Computed values

We ran PBE on rutile-type CaBr2 (uniaxially strained by -1% along [110]) and found that its hole effective mass (harmonic mean over directions) is 1.745 m₀, its total energy per atom referenced to zero strain is 0.530 meV atom⁻¹ and its uniaxial stress (tension positive) is -0.433 GPa.
We ran PBE+D3(BJ) on Ga3InTe2Se2 (space group P3m1, No. 156) and found that its bulk modulus B is 28 GPa.
When Mo3W2Nb (space group Cmm2, No. 35) ((010) biaxial strain, ε∥ = +3%, ε⊥ = 0) is calculated with r²SCAN+rVV10, the density of states within about 0.2 eV of the Fermi energy is 0.485 states/eV per atom.
We ran GW (G0W0@PBEsol) on 4H-SiC (space group P63mc) and found that its calculated band gap is 3.15 eV. Experiment gives SiC (P63mc) a band gap of 3.2 eV (4H, scanning tunnelling spectroscopy).
When P (space group Cmce, No. 64) (under 2 GPa pressure) is calculated with PBE+D3(BJ) (remark: without LO-TO splitting), the highest Γ-point phonon frequency is 454 cm^-1. In the lab, P (orthorhombic A17 black phosphorus, Cmce) at ambient pressure shows a highest zone-centre phonon of 467 cm⁻¹ (Raman).
When orthorhombic tridymite (SiO2) (space group C2221) (-1.2% uniaxial strain along [100]) is calculated with LDA, the total energy per atom referenced to zero strain is 0.360 meV atom⁻¹ and the uniaxial stress (tension positive) is -0.756 GPa.
When Fe2O3 (space group R-3c, No. 167) (under biaxial strain of -3% in the (0001) plane) is calculated with LDA, the density of states within about 0.2 eV of the Fermi energy is 0.775 states/eV per atom, the spin polarization ratio near the Fermi energy is -96.64 % and the largest local magnetic moment (spin contribution) is 0.908 μB. When unstrained Fe2O3 (α, R-3c) is measured, the ordered moment is 4.9 μB (for Fe).
We ran PBE on In2Ga2PSbAs2 (space group C2) (at 4 GPa) and found that its volume is 25.5 Å^3/atom.